Simulation summary

Ti3Fe3Si2B (P-62m) by PBE -> shear modulus G 125 GPa, elastic modulus 308 GPa
K2MnI4 (P2_1/m) by r²SCAN+U+rVV10 -> ρ_calc 3.70 g/cm^3, energy above the convex hull of competing phases 17 meV per atom
Mn2TiGe (Fm-3m) by r2SCAN -> maximum atomic magnetic moment μ_max 3.16 μB, magnetization 1.00 T, abs(P(EF)) 15 %
MgCr2VS6 (R-3) by r²SCAN+rVV10 -> maximum atomic magnetic moment μ_max 2.69 μB, magnetization 0.46 T, abs(P(EF)) 99 %, magnetic energy difference ΔE = E_other − EFM (lowest-energy other order) 30 meV per magnetic atom
cubic perovskite CaZrO3 by HSE06 -> calculated energy band gap 4.89 eV
CsMnF4 (Pbam) by HSE06 -> calculated energy band gap 3.58 eV
BeO (Fm-3m) by PBE -> E_form -2.25 eV/atom [experimental value: BeO (P63mc): formation enthalpy -609.4 kJ/mol (298 K, Kubaschewski thermochemical tables)]
RbNa5Se3 (P-3m1) by r2SCAN -> E_form -1.24 eV/atom
YCr(BO3)2 (R-3), double counting: following, kelvin: 1200 by PBEsol+DMFT at 1200 K, paramagnetic -> maximum persistent local magnetic moment along one axis in the paramagnetic state (DMFT) 3.0 μB, largest single-axis instantaneous local moment from dynamical mean-field theory 3.10 μB
LiBeN (P2_1/c) by r2SCAN -> mean atomic volume 8.4 A^3/atom [experimental value: volume 8.58 Å³/atom (diffraction)]
Li2NbVO6 (C2), spin polarization neglected by r²SCAN+U -> E_form -2.56 eV/atom
LiAlO2 (P6_3mc) by r²SCAN0 -> calculated direct band gap 10.05 eV, ρ_calc 3.45 g/cm^3, energy above the convex hull of competing phases 42 meV per atom [experimental value: LiAlO2 (phase not stated): density 2.55 g/cm³]